Simulation summary

[PBEsol] C14 Laves phase TiFe2, -3% (0001) biaxial strain: volume per atom = 11.6 Å^3/atom; vs measured: unstrained TiFe2 (P63/mmc): volume 12.89 Å³/atom (diffraction)